DFT (PBEsol) gives Al5FeTi4 (#123) a cell volume per atom of 14.9 Å^3/atom.
DFT (r2SCAN) gives CaCu2HfS4 (I222) (at 3 GPa) a median of the energy distribution of optical transitions of 4.569 eV.
DFT (r2SCAN) predicts that Ga3Se4 (#166) (remark: doubtful: it includes the strain energy of another functional's geometry) has a formation energy per atom of -0.53 eV atom⁻¹.
SOGGA gives ordered NaSn1.5Ge0.5Te3 (#12) (remark: doubtful: it includes the strain energy of another functional's geometry) a formation energy per atom of -0.36 eV atom⁻¹.
DFT (LDA) gives C2H10N2O5 (P21212) (at 4 GPa) a calculated VBM–CBM gap of 3.17 eV.
HSE06+D3 predicts that Bi3SbS2Te4 (#160) (ε_biax = -1.2% in the (0001) plane) has a lattice parameter a of 4.157 Å, a c-axis lattice parameter of 61.31 Å, a ρ of 7.183 g/cm^3, an average distance from each atom to its closest neighbor of 2.944 Å, a shortest bond length from Te to its first coordination sphere of 2.992 Å and a d_max from Te to its first coordination shell of 3.231 Å.
DFT (LDA) predicts that RhVTe (#216) has a density of states within about 0.2 eV of the Fermi energy of 1.331 states/eV per atom, a mean Fermi speed of 1.732 10⁵ m/s, a spin polarisation near the Fermi level of 99.89 % and a highest spin moment of any atom of 2.204 μ_B.
DFT (PBEsol) predicts that TaNbCo2Si4 (P-4m2) has a cell volume per atom of 13.1 Å^3/atom.
In experiments on AlAgSe2 (I-42d), the volume is 23.83 Å³/atom (diffraction). PET-OMat-S (machine-learned potential) predicts that AlAgSe2 (#8) has a cell volume per atom of 26.0 Å^3/atom.
DFT (PBEsol) gives TaCoNi2O6 (#146) a density of states within about 0.2 eV of the Fermi energy of 0.679 states/eV per atom, a spin polarisation near the Fermi level of -85.01 % and a highest spin moment of any atom of 2.620 μ_B.
MACE-MPA-0+D3(BJ) (machine-learned potential) gives CsK2AsO4 (I-42m) a cell volume per atom of 20.5 Å^3/atom.
SOGGA gives Ti6AlSnC2 (Fm-3m) a cell volume per atom of 14.4 Å^3/atom.
SevenNet-l3i5 (machine-learned potential) gives Sc2MgSiSe6 (#148) a formation energy per atom of -1.11 eV atom⁻¹.
Experimentally, Sb2S3 (amorphous) at ambient pressure has a refractive index of 3.148 (at 633 nm, ellipsometry). DFT (r2SCAN) gives Sb2S3 (#167) (0.5 GPa) an E_onset (α = 10 μm⁻¹) of 1.887 eV, an optical reflectance for 589 nm light of 39.51 %, an index of refraction at 589 nm of 4.269, a k (589 nm) of 0.682, an index of refraction at 193 nm of 1.148 and a k (193 nm) of 1.641.
In the lab, C7H4BrNO (P21) at ambient pressure shows a volume of 11.71 Å³/atom (100 K, diffraction). PET-MAD-S 1.6+D3(BJ) (machine-learned potential) gives C7H4BrNO (#4) (4 GPa) a cell volume per atom of 9.5 Å^3/atom.
GFN1-xTB (tight binding) gives ZrSeS (P-4m2) (+1% uniaxial strain along [100], other dimensions held) a strain energy of 0.362 meV/atom and a uniaxial stress σ (positive in tension) of 0.470 GPa.
In the lab, SnCaO3 (Pm-3m) shows a volume of 10.97 Å³/atom (diffraction). SevenNet-0 (machine-learned potential) gives SnCaO3 (#140) a cell volume per atom of 13.0 Å^3/atom.
MACE-MPA-0 (machine-learned potential) predicts that Cu4CoW (#216) has a lowest zone-centre optic mode frequency (negative when imaginary) of 62.35 cm^-1.
Experiment gives CuSrO2 (Cmcm) an optical gap of 1.42 eV (roughly, for light polarised along the Cu–O chains, at 300 K, by optical absorption and photoreflectance, on a single crystal). hybrid DFT (HSE06) predicts that CuSrO2 (#63) (shear strain of +1.12% between the [001] and [100] directions) has a calculated VBM–CBM gap of 0.00 eV.
DFT (PBEsol) gives Mn2AlB2 MAB phase (Cmmm) (+1% uniaxial strain along [001]) a d_max from Mn to its first coordination shell of 2.161 Å and an average lateral strain of -0.173 %.
PET-OMat-S (machine-learned potential) gives c-Zr3N4 a formation energy per atom of -1.58 eV atom⁻¹.
In the lab, B (amorphous) shows a smallest direct gap of 1.38 eV (film, from spectral dependence of imaginary permittivity, optical constants). PBE0 gives alpha-rhombohedral B (ε_biax = +1.6% in the (11-20) plane) a calculated Eg^dir of 3.176 eV.
WC gives PbZn3Te4 (#215) a cell volume per atom of 32.0 Å^3/atom.
When unstrained Y2O3 (Ia-3) is measured, the volume is 14.90 Å³/atom (295 K, diffraction). DFT (r2SCAN) gives A-type Y2O3 (-1.2% axial strain in the [1-100] direction) a cell volume per atom of 13.5 Å^3/atom.